First-principles data

- SrSc₂O₄ (#63): hybrid DFT (HSE06) calculated E_gap 4.47 eV
- Ba₂Pt₂RhAuB₄ (#21): hybrid DFT (HSE06) bulk modulus K 87 GPa
- CaPb₂SnTe₄ (#123), keeping the SrPb₂SnTe₄ lattice: DFT (r2SCAN) calculated lowest direct band-gap energy E_dir 1.108 eV
- LuZr₃In₂ (#164): PET-OMat-S (machine-learned potential) ΔEf -0.25 eV/atom
- In₂GaAl₂P₅ (#160): PET-MAD-S 1.6 (machine-learned potential) ΔEf -0.52 eV/atom
- Zn₂TiSe₂S₂ (#42): DFT-PBEsol (remark: without LO-TO splitting) highest optical phonon frequency at Γ 414 1/cm
- Zr₂Ti₄CuAgN₂ (#139): PET-MAD-S 1.6 (machine-learned potential) (remark: doubtful: the cell and its end members may not have kept one structure) energy of mixing ΔE_mix (reference states: ZrTi₂AgN and ZrTi₂CuN, both in space group P4/mmm) 4.307 meV/atom
- InAl₂P₃ (#44), +2.4% (001) biaxial strain, out-of-plane dimension fixed: DFT (r2SCAN) strain energy 14.05 meV/atom, ⟨σ∥⟩ (tension positive) 4.070 GPa
- KIrS2 (R3m), +3% uniaxial strain along [0001]: SCAN strain energy 4.699 meV/atom, σ (uniaxial, tension positive) 2.579 GPa
- Hg₃NI₃ (#6): DFT (r2SCAN) average volume per atom 31.7 Å3/atom
- alpha-SnS, at p = 3 GPa: DFT-PBEsol average volume per atom 22.0 Å3/atom [experiment: SnS (Pnma) at ambient pressure: volume = 24.19 Å³/atom (diffraction)]
- BeZn₃S₄ (#160), uniaxial strain ε = +0.8% along [11̄00]: DFT (r2SCAN) a-axis lattice constant 3.742 Å, lattice parameter c 36.54 Å, density ρ 3.769 g/cm3, average nearest-neighbor distance ⟨dNN⟩ 2.246 Å, shortest Zn nearest-neighbour distance 2.308 Å, maximum first-shell bond length around zinc 2.329 Å
- Ta₄N₃ (#139), +2.4% axial strain along [001] at fixed cross-section: r2SCAN+SOC density of states within about 0.2 eV of the Fermi energy 0.266 states/eV per atom, strain energy 12.05 meV/atom, σ (uniaxial, tension positive) 12.94 GPa
- Cd₄SeTe₃ (#6): Stillinger-Weber (force field) average volume per atom 32.3 Å3/atom
- Sr₂AlTaO₆ (#148), keeping the Ca₂AlTaO₆ lattice: hybrid DFT (HSE06) calculated E_gap 5.37 eV
- KGaSiS₄ (#82): DD-RSH-CAM calculated lowest direct band-gap energy E_dir 5.401 eV
- In₃Al₂As₄Sb (#160): hybrid DFT (HSE06) average volume per atom 27.4 Å3/atom
- Mg₃GaN (#221): hybrid DFT (HSE06) density of states within about 0.2 eV of the Fermi energy 0.224 states/eV per atom
- W₂VC₂Si (#38): HSEsol+SOC density of states within about 0.2 eV of the Fermi energy 0.380 states/eV per atom
- Sn₄S₅ (#87): DFT-PBEsol bulk modulus K 53 GPa
- Li2ThSnSe4 (P2/m), -1% biaxial strain in the (001) plane: PET-OMat-S+D3(BJ) (machine-learned potential) strain energy 1.218 meV/atom, ⟨σ∥⟩ (tension positive) -0.833 GPa
- ZnAl₃ (#12): DFT (r2SCAN) a-axis lattice constant 9.321 Å, cell length b 2.806 Å, lattice parameter c 4.862 Å, density ρ 3.881 g/cm3, average nearest-neighbor distance ⟨dNN⟩ 2.796 Å, lattice parameter β (conventional cell) 100.1 deg
- Nb₄WMo₃ (#123): DFT-PBEsol (remark: without LO-TO splitting) highest optical phonon frequency at Γ 264 1/cm
- CaLaRu2Sn2 (P4mm), +3% biaxial strain in the (001) plane: HSE12s lowest zone-centre optic mode frequency (negative when imaginary) 79.81 1/cm
- MoPd₄ (#166), -0.75% equibiaxial strain in (0001): TM density of states within about 0.2 eV of the Fermi energy 1.298 states/eV per atom, strain energy 2.525 meV/atom, ⟨σ∥⟩ (tension positive) -3.526 GPa
- SrMoF₆ (#87): DFT-PBEsol ΔEf -3.00 eV/atom
- YN (#194), +3% [11̄00]/[112̄0] shear strain: evGW0@r2SCAN calculated lowest direct band-gap energy E_dir 1.999 eV [experiment: unstrained YN (Fm-3m): smallest direct gap = 1.45 eV (powder, optical absorption edge)]
- L21 NbCo₂Al, +1.6% equibiaxial strain in (001): hybrid DFT (HSE06) average volume per atom 13.5 Å3/atom
- Ir₆SiGe (#121), uniaxial strain ε = +2.25% along [001]: DFT (r2SCAN) density of states within about 0.2 eV of the Fermi energy 0.539 states/eV per atom, strain energy 7.957 meV/atom, σ (uniaxial, tension positive) 8.040 GPa
- Cd₅Hg₃S₈ (#156): PET-MAD-S 1.6+D3(BJ) (machine-learned potential) G_VRH 13.02 GPa, Hill-averaged Young's modulus 36.46 GPa, single-crystal elastic constant C11 80.28 GPa, single-crystal elastic constant C12 55.56 GPa, single-crystal elastic constant C13 46.30 GPa, single-crystal elastic constant C33 90.45 GPa
- Mg₄NbS₅ (#87): DFT-PBEsol average volume per atom 16.9 Å3/atom
- AgIBr6 (Fm-3m): DFT (LDA) Hill-averaged Poisson ratio 0.337